Simulation summary

Task: estimate the PBEsol result for a 2D sheet of BrC2IY2.
Answer: calculated electronic band gap 0.0 eV

Q: What does HSE06 give for AlO6Sc3 in R3?
A: The calculated electronic band gap is 6.2 eV.

Experimentally, AlAs (phase not stated) has a smallest direct gap of 3.13 eV (4 K).
Q: What does SCAN give for WZ AlAs?
A: The calculated E_g^dir is 2.238 eV.

Q: What does PBEsol give for Ru2CoNi in P3m1?
A: The magnetization M is 0.5 μB/atom.

Q: What does PET-OMat-S (machine-learned potential) give for GePbSi10 in Cm?
A: The min. optical phonon freq. at Γ (imag. as negative) is 51.23 1/cm.

Task: estimate the PBEsol result for MoTiV4 in F-43m.
Answer: N(E) within ~0.2 eV of E_F 1.355 states/eV per atom

Q: What does PBE give for LuAl3C3 in P63/mmc?
A: The volume per atom is 12 Å3/atom.

Task: estimate the PBEsol result for a 2D sheet of SSeZr.
Answer: average in-plane Young's modulus Y_2D 70.37 N/m

Measurements on unstrained HfO2 (P21/c) find a volume of 11.53 Å³/atom (diffraction).
Q: What does PBE give for HfO2 in C2/m (-0.8% biaxial strain in the (100) plane)?
A: The volume per atom is 15 Å3/atom.

Task: estimate the B3LYP result for Mg4SeTe3 in Cm (+3% biaxial strain in the (001) plane).
Answer: calculated electronic band gap 3.1 eV

Q: What does SCAN give for Co2NiRuSi8 in P2/m (-1% biaxial strain in the (001) plane)?
A: The N(E) within ~0.4 eV of E_F is 0.313 states/eV per atom.

Task: estimate the PBE result for La2O6ScTi in P4/mmm.
Answer: a-axis length 4.021 Å, lattice parameter c 8.025 Å, ρ_calc 5.971 g/cm3, mean NN distance 2.156 Å, distance from oxygen to the closest atom in its first coordination shell 1.948 Å and maximum distance from O to its first-shell neighbors 2.064 Å

Q: What does r²SCAN+D3(BJ) give for LuYIn2O6 in Imm2?
A: The average electron effective mass is 0.38 m_e.

Task: estimate the PET-OMat-S+D3(BJ) (machine-learned potential) result for AlGa2In3P6 in P3m1.
Answer: incompressibility 72 GPa

Task: estimate the PBE result for a sheet of In2ClBr.
Answer: average electron effective mass 0.32 m_e

Task: estimate the MACE-MPA-0 (machine-learned potential) result for GaInSe3 in I4/mcm (remark: doubtful: it relaxed to a cell whose proportions differ from the given one's by over 8%).
Answer: volume per atom 24 Å3/atom